Crystal  Symmetry  Case  Method  Remark  Result  lab value
C12H16NiO2Te8  No. 2  -  rev-vdW-DF2+U  -  theoretical band gap 0.0 eV  -
Mg2PbHg4Se7  No. 160  at 4 GPa  r²SCAN  -  theoretical band gap 0.3 eV  -
MnIr3Al2  No. 164  -  HSE  -  density of states within about 0.2 eV of the Fermi level 0.178 states/eV per atom; spin polarisation near the Fermi level 38.87 %; largest spin moment on one atom 4.059 μB  -
W2IrRh3Al2  Cmmm  -  GGA-PBEsol  -  density of states within about 0.4 eV of the Fermi level 0.352 states/eV per atom; shear modulus (Hill average) 158.8 GPa; Young's modulus (Hill average) 398.9 GPa; highest zone-centre vibration of the computed cell 412.4 cm⁻¹; energy relative to the I4mm order 0.074 meV/atom; Poisson's ratio (Hill average) 0.256  -
titanite-type CaGe2O5  No. 15  -1.2% biaxial strain in the (100) plane  PET-OMat-S+D3(BJ) (machine-learned potential)  -  volume 11 Å³/atom  unstrained CaGe2O5 (P1): volume = 11.28 Å³/atom (diffraction)
TiSn3S8  No. 166  +2% biaxial strain in the (11-20) plane, other dimensions held  PBEsol0  -  theoretical band gap 2.0 eV  -
InPd2SnBi  No. 12  -  GGA-PBEsol  without LO-TO splitting  top optical phonon 190 cm-1  -
W3CrO12  No. 107  -  SevenNet-l3i5 (machine-learned potential)  -  lowest optical phonon at the zone centre (negative if imaginary) -349.1 cm⁻¹  -
Pd3Al  No. 194  -  MACE-MPA-0 (machine-learned potential)  without LO-TO splitting  top optical phonon 235 cm-1  -
Sn5Pb2Si3  No. 44  -0.5% biaxial strain in the (001) plane  r²SCAN  -  theoretical band gap 0.0 eV  -
Fe3Pd3Pt2  No. 47  -  EAM (force field)  -  volume 13 Å³/atom  -
BaSrZrTiO6  No. 216  +1.5% uniaxial strain along [001]  GLLB-SC  doubtful  hole mass (harmonic mean over directions) 1.451 m_e  -
Li4RuO4  I4/m  -  r²SCAN  -  elastic constant C13 63.60 GPa; elastic constant C33 85.28 GPa; elastic constant C44 30.63 GPa; largest spin moment on one atom 1.684 μB; Poisson's ratio (Hill average) 0.310; longitudinal speed of sound in a polycrystal 5.995 km/s  -
carobbiite (potassium fluoride)  -  -  LDA (VWN)  doubtful  hole mass (harmonic mean over directions) 2.537 m_e  -
FeIrZn4  No. 12  -  PET-OMat-S (machine-learned potential)  -  elastic Debye temperature 312.4 K  -
Mn4Co8Sn3Si  R-3m  -  r²SCAN  doubtful: the average over energy may be far from the value at the Fermi level itself, and can even change the other way  spin polarisation near the Fermi level 23.86 %  -